PtTe (R-3m): calculated and measured properties

Volume: experiment: 22.65 Å³/atom (diffraction) | calculated: r2SCAN0 22.99 Å³/atom; optB86b-vdW 23.16 Å³/atom; AM05 22.67 Å³/atom; HSE06+D3(BJ) 21.25 Å³/atom; HSEsol 22.19 Å³/atom; MS2 22.44 Å³/atom; revPBE+D3 21.69 Å³/atom; PBE 23.74 Å³/atom; vdW-DF2 27.02 Å³/atom; LDA 22.15 Å³/atom; PBE0 23.07 Å³/atom; r2SCAN 23.65 Å³/atom; PBEsol 22.48 Å³/atom; LAK 25.67 Å³/atom
Band gap: experiment: 0 eV (a metal, no gap) | calculated: rVV10 0.00 eV; PW91 0.00 eV; LDA 0.00 eV; r2SCAN+D4 0.00 eV; r2SCAN 0.00 eV; PBEsol 0.00 eV; SCAN 0.00 eV; vdW-DF-cx 0.00 eV; PBE 0.00 eV; r2SCAN+rVV10 0.00 eV; PBE+SOC 0.00 eV; optB88-vdW 0.00 eV; HSE06 0.00 eV; r2SCAN+D3(BJ) 0.00 eV